{"compound": "ordered Mg0.5Zn0.5Se", "space_group": "R3m", "method": "TASK", "conduction-band effective mass [m0]": 0.20}
{"compound": "Ag2PdP2O7", "space_group": "C2/c", "system": "+2% biaxial strain in the (010) plane, other dimensions held", "method": "PBE", "strain energy [meV per atom]": 3.370, "avg. in-plane stress (+ = tension) [GPa]": 2.018}
{"compound": "ilmenite-type ZnSiO3", "space_group": "R-3", "method": "MACE-MPA-0 (machine-learned potential)", "total energy with respect to the C2/m structure [meV per atom]": -69.90}
{"compound": "TaNb2N3", "space_group": "R32", "system": "-2% biaxial strain parallel to (0001)", "method": "PBEsol", "a-axis lattice constant [angstrom]": 4.975, "c-axis lattice parameter [angstrom]": 8.654, "density [g/cm³]": 10.98, "mean nearest-neighbour distance [angstrom]": 2.194, "distance from niobium to the closest atom in its first coordination shell [angstrom]": 2.197, "maximum distance from Nb to its first-shell neighbors [angstrom]": 2.204}
{"compound": "Na3VO4", "space_group": "I-42m", "system": "lattice parameters set to Ag3VO4 values", "method": "r2SCAN", "calculated E_gap [eV]": 4.32}
{"compound": "kesterite Cu2ZnSnS4", "method": "PBE", "formation energy [eV atom⁻¹]": -0.47, "expt.": "formation enthalpy -467.6 kJ/mol"}
{"compound": "ordered SnSe0.25Te0.75", "space_group": "P4/mmm", "system": "-1.5% biaxial strain parallel to (001)", "method": "r2SCAN", "remark": "doubtful", "strain energy [meV per atom]": 6.459}
{"compound": "ScNbSn4", "space_group": "F222", "system": "+1% biaxial strain parallel to (010)", "method": "PBEsol", "a-axis lattice constant [angstrom]": 5.590, "lattice parameter b [angstrom]": 9.371, "c-axis lattice parameter [angstrom]": 9.869, "density [g/cm³]": 7.873, "mean nearest-neighbour distance [angstrom]": 2.932, "distance from scandium to the closest atom in its first coordination shell [angstrom]": 2.928}
{"compound": "double perovskite LiBa2ReO6", "method": "MACE-MPA-0 (machine-learned potential)", "G_Hill [GPa]": 36.88, "Hill-averaged Young's modulus [GPa]": 95.73, "second-order elastic constant C11 [GPa]": 107.1, "second-order elastic constant C12 [GPa]": 64.89, "second-order elastic constant C44 [GPa]": 53.56, "Poisson's ratio from the Hill-averaged bulk and shear moduli": 0.298}
{"compound": "PbSi5N8", "space_group": "R-3m", "method": "SevenNet-l3i5+D3(BJ) (machine-learned potential)", "G_Hill [GPa]": 164.0, "Hill-averaged Young's modulus [GPa]": 398.4, "second-order elastic constant C11 [GPa]": 508.5, "second-order elastic constant C12 [GPa]": 154.2, "second-order elastic constant C13 [GPa]": 110.0, "second-order elastic constant C33 [GPa]": 366.4}
{"compound": "alpha-SrSi2", "system": "-4.5% biaxial strain parallel to (111)", "method": "PBEsol", "strain energy [meV per atom]": 45.93, "avg. in-plane stress (+ = tension) [GPa]": -7.445}
{"compound": "sulvanite-type Cu3TaSe4", "system": "uniaxial strain ε = +2.4% along [111]", "method": "r2SCAN", "directional harmonic mean hole mass ⟨1/mh*⟩⁻¹ [m0]": 0.681, "strain energy [meV per atom]": 2.069, "σ (uniaxial, tension positive) [GPa]": 1.210}